Task: estimate the PET-OMAD-S (machine-learned potential) result for YLuGaN₃ in P3m1, no. 156 (remark: without LO-TO splitting).
Answer: highest Γ-point phonon frequency 573 cm⁻¹

Q: What does MACE-MPA-0 (machine-learned potential) give for a two-dimensional structure of ordered Sn₀.₅Ge₀.₅Se (-1% uniaxial strain along a shortest lattice vector) (remark: without LO-TO splitting)?
A: The highest Γ-point phonon frequency is 214 cm⁻¹.

Task: estimate the EAM (force field) result for β-Ti3Au in Pm-3n (+1.6% biaxial strain in the (001) plane, other dimensions held) (remark: without LO-TO splitting).
Answer: highest Γ-point phonon frequency 366 cm⁻¹

Experiment gives unstrained Ag3VO4 (C2/c) a highest zone-centre phonon of 822 cm⁻¹ (powder, 295 K, Raman spectroscopy).
Task: estimate the r²SCAN result for Ag₃VO₄ in C2/c, no. 15 (-1.5% biaxial strain in the (001) plane) (remark: without LO-TO splitting).
Answer: highest Γ-point phonon frequency 813 cm⁻¹